Computed values

FeCoZnSi (#216) by PET-OMat-S (machine-learned potential) (remark: without LO-TO splitting) → highest optical phonon frequency at Γ 272 1/cm
LaYRu6Sn4 (P6/mmm) by PET-OMat-S (machine-learned potential) → lowest zone-centre optic mode frequency (negative when imaginary) -91.54 1/cm
SnCdSSe (R3m) by r2SCAN meta-GGA → formation enthalpy -0.52 eV atom⁻¹
beta-WB (Cmcm) by MS2 → computed Eg 0.00 eV [expt.: band gap = 0 eV (β, orthorhombic Bf CrB-type, metallic, no gap)]
TiGeSi (#15) by DFT (PBEsol) → formation enthalpy -0.57 eV atom⁻¹
HfSnO4 (R-3m) by DFT (PBEsol) → theoretical density 9.242 g/cc, nearest-neighbor distance averaged over all atoms 2.176 Å, a-axis lattice constant 3.527 Å, c lattice constant 18.08 Å, ⟨d⟩ from the Sn site to its 8 NNs 2.194 Å
L10 NiFe, initial space group P4/mmm by DFT (PBE) → total magnetic moment per atom 1.62 μB per atom [expt.: NiFe (alloy, Fm-3m): saturation moment per atom = 1.64 μB (magnetic induction)]
GeTiO3 (#38) by mBJ → electron effective mass m* 1.61 m_e